{"formula": "HgCsSbTe3", "sg": "P2_1/m, #11", "xc": "r2SCAN", "net magnetization [μB per atom]": 0.00}
{"formula": "BeScAlTiO6", "sg": "Pna21", "case": "temperature: 300", "xc": "Boltzmann equation in r²SCAN", "r2SCAN BTE mode-averaged phonon linewidth normalized by frequency at 300 K [%]": 1.39, "relative coherence contribution to the lattice thermal conductivity at 300 K (BTE, r2SCAN) [%]": 9.13}
{"formula": "delafossite InCuO2", "sg": "R-3m, #166", "xc": "r2SCAN", "volumetric mass density [g/cm³]": 6.39, "E_compound − E_competing phases [meV/atom]": 21, "energy of cohesion [eV/atom]": 4.32}
{"formula": "Sn5S6", "sg": "C2/m", "case": "(001) surface", "xc": "r²SCAN+rVV10", "surface energy σ [J/m²]": 0.31}
{"formula": "Cu6Th3Ba3Sb8", "sg": "R3, #146", "xc": "r²SCAN+rVV10", "net magnetization [μB per atom]": 0.00}
{"formula": "TiPd2O6", "sg": "P4_2/mnm, #136", "xc": "r²SCAN+U", "volumetric mass density [g/cm³]": 6.22, "E_compound − E_competing phases [meV/atom]": 26}
{"formula": "AlVO4", "sg": "P-1", "case": "element: V", "xc": "r²SCAN+U, harmonic", "r2SCAN+U frequency of the lowest zone-center optical mode (imaginary reported as negative) [1/cm]": 100, "max. phonon frequency at q = 0 (r2SCAN+U, without NAC) [1/cm]": 1057, "lowest vibrational frequency among modes that double the unit cell (r2SCAN with Hubbard U, negative for an unstable mode) [1/cm]": 63, "r2SCAN+U most negative phonon frequency (0 if no imaginary modes) [1/cm]": 0, "maximum phonon frequency (r2SCAN+U) [1/cm]": 1083, "average vibrational frequency from r2SCAN with a Hubbard U correction [1/cm]": 458}
{"formula": "Zr7N8", "sg": "Fm-3m, #225", "xc": "r2SCAN", "B0 [GPa]": 235}
{"formula": "Tb4Ga2O9", "sg": "P21/c", "case": "temperature: 300", "xc": "r2SCAN", "four-phonon scattering rate of heat-carrying phonons normalized to their total rate at 300 K (Boltzmann equation, r2SCAN functional) [%]": 22.0, "κ-weighted median phonon MFP (r2SCAN, BTE, 300 K) [nm]": 15.1}
{"formula": "RuMoP2", "sg": "P6_3/mmc, #194", "case": "(11-28) face", "xc": "r2SCAN", "work function Φ [eV]": 4.78}
{"formula": "Co2ZnSe4", "sg": "P3m1, #156", "xc": "HSE06", "computed band gap [eV]": 0.00}
{"formula": "AlN", "sg": "F-43m", "case": "temperature: 300, grain: 20", "xc": "HSE06", "HSE06 BTE lattice thermal conductivity κL in the best-conducting direction at 300 K [W/(m K)]": 313.63, "average isotopically pure lattice thermal conductivity at 300 K (BTE, HSE06) [W/(m K)]": 313.95, "proportion of heat-carrying phonon scattering due to 4-phonon interactions at 300 K (Peierls-Boltzmann equation, HSE06 hybrid functional) [%]": 2.0, "phonon MFP at 50% of cumulative κL at 300 K from the HSE06 Boltzmann transport equation [nm]": 168.3, "κph(300 K) along a from HSE06 Boltzmann transport calculations [W/(m K)]": 313.63, "phononic thermal conductivity κph parallel to the crystallographic b axis at 300 K from the BTE at the HSE06 level [W/(m K)]": 313.63, "lab value": "AlN (hexagonal, P63mc): thermal conductivity 285 W/(m K)"}
{"formula": "ZnScSb", "sg": "P4/nmm, #129", "xc": "r²SCAN+rVV10", "net magnetization [μB per atom]": 0.00}
{"formula": "SnS", "sg": "Ama2", "xc": "HSE06", "computed minimum direct band gap [eV]": 1.35, "lab value": "SnS (alpha-SnS, orthorhombic Pnma): smallest direct gap 1.3 eV (single crystal, 300 K, spectroscopic ellipsometry)"}
{"formula": "Al5C3N", "sg": "P6_3/mmc, #194", "xc": "r²SCAN+rVV10", "volumetric mass density [g/cm³]": 3.09, "E_compound − E_competing phases [meV/atom]": 46, "energy of cohesion [eV/atom]": 5.69, "lab value": "Al5C3N (P63mc): density 3.039 g/cm³ (X-ray density, X-ray diffraction)"}
{"formula": "CuLa2SiSe", "sg": "P6_3/mmc, #194", "xc": "r2SCAN", "net magnetization [μB per atom]": 0.00}
{"formula": "ceria (CeO2)", "sg": "Fm-3m, #225", "case": "temperature: 300", "xc": "HSE06", "κL,c (300 K, BTE, HSE06) [W/(m K)]": 13.37, "lab value": "thermal conductivity 11.5 W/(m K) (ceramic, 311 K, not fully dense, bulk density 6.20 g/cm3, high vacuum apparatus)"}
{"formula": "ReMo2", "sg": "P-3m1, #164", "xc": "r2SCAN", "net magnetization [μB per atom]": 0.00}
{"formula": "ordered CuSe0.75S0.25", "sg": "P3m1, #156", "case": "(0001) face", "xc": "r²SCAN+rVV10", "surface energy σ [J/m²]": 0.23}
{"formula": "Y4InN3", "sg": "P63/mmc", "case": "(10-13) surface", "xc": "r2SCAN", "remark": "perhaps lowered by a distortion", "surface energy σ [J/m²]": 1.48}
{"formula": "VRhO4", "sg": "Pnc2, #30", "case": "treated as non-magnetic", "xc": "r²SCAN+U", "formation energy [eV/atom]": -1.77}
{"formula": "Rh3AlCo2S8", "sg": "P4_332, #212", "xc": "r²SCAN+rVV10", "B0 [GPa]": 109}
{"formula": "Nb4C3N", "sg": "R-3m, #166", "xc": "r2SCAN", "shear modulus G [GPa]": 191, "Young's modulus [GPa]": 474}
{"formula": "cubic Laves phase Al2Gd", "xc": "r2SCAN", "net magnetization [μB per atom]": 2.52, "lab value": "saturation moment per atom 2.37 μB (printed per Gd atom)"}
{"formula": "Al4Be4C2Se3S3", "sg": "Pmm2, #25", "xc": "r2SCAN", "volume per atom [Å3/atom]": 15.8}
{"formula": "Ta2BaO6", "sg": "Fm-3m, #225", "xc": "G0W0 with spin-orbit coupling", "computed band gap [eV]": 3.54, "lab value": "Ta2BaO6 (orthorhombic): band gap 4.1 eV"}
{"formula": "Ta9W", "sg": "Cmmm", "case": "spin-orbit: if heavy", "xc": "Eliashberg theory (on r²SCAN's linear response, with PBEsol's spin-orbit correction)", "intrinsic coherence length ξ0 (r²SCAN, SOC-corrected where applicable) [nm]": 52, "relative spread of the superconducting gap over the Fermi surface (r2SCAN, with any SOC correction) [%]": 31, "product λ⟨ω²⟩ of EPC constant and mean square phonon frequency in r2SCAN, with any SOC correction [meV²]": 180}
{"formula": "Ta4HfC4", "sg": "I4/m, #87", "xc": "r2SCAN", "volumetric mass density [g/cm³]": 14.03, "E_compound − E_competing phases [meV/atom]": 59, "energy of cohesion [eV/atom]": 8.38, "density of states at the Fermi energy [per eV per atom]": 0.42}
{"formula": "MgCuAgGeTe4", "sg": "I-4, #82", "case": "(121) face", "xc": "r²SCAN+rVV10", "surface energy σ [J/m²]": 0.50}
{"formula": "Ni3Sn-type SnMn3", "xc": "r2SCAN", "volume per atom [Å3/atom]": 16.5, "lab value": "volume 15.77 Å³/atom (diffraction)"}
{"formula": "TeO2", "sg": "Fdd2, #43", "xc": "HSE06", "computed band gap [eV]": 4.47, "lab value": "TeO2 (amorphous): optical gap 3.79 eV (UV optical absorption)"}
{"formula": "NiAs-type AlAs", "sg": "P6_3/mmc, #194", "xc": "r2SCAN", "B0 [GPa]": 93, "lab value": "bulk modulus 73 GPa (NiAs type, high-pressure phase, extrapolated to zero pressure, EDXD)"}